First-principles data

We ran MACE-MPA-0 (machine-learned potential) on NiPt3 in #166 and found that its mean atomic volume is 15 Å³/atom.
When Nb2Zn in I4/mmm is calculated with MS-PBEl, the mean atomic volume is 17 Å³/atom.
We ran TM on ditungsten nitride in #194 and found that its mean atomic volume is 12 Å³/atom.
When Ru2Pt in #139 is calculated with MACE-MPA-0 (machine-learned potential), the mean atomic volume is 15 Å³/atom.
When In4NAs3 in #160 is calculated with TM, the mean atomic volume is 25 Å³/atom.
When IrGa2 in #71 is calculated with LDA, the mean atomic volume is 16 Å³/atom. As measured, IrGa2 (Cmcm) has a volume of 15.32 Å³/atom (diffraction).
When AgHg2GaS4 in #121 ((001) in-plane biaxial strain of +1%) is calculated with PET-OMat-S (machine-learned potential), the mean atomic volume is 25 Å³/atom.
When MnAl in Pm-3m (+0.8% biaxial strain in the (110) plane) is calculated with LDA, the mean atomic volume is 12 Å³/atom.
We ran r2SCAN+SOC on IrPd7 in #225 and found that its mean atomic volume is 15 Å³/atom.
When Ag2CuAl3 in #156 is calculated with WC, the mean atomic volume is 15 Å³/atom.
When AgZrRuRh in #216 is calculated with rSCAN, the mean atomic volume is 16 Å³/atom.
We ran PBEsol on full-Heusler Ba2AuSb ((001) in-plane biaxial strain of +4.5%) and found that its mean atomic volume is 36 Å³/atom.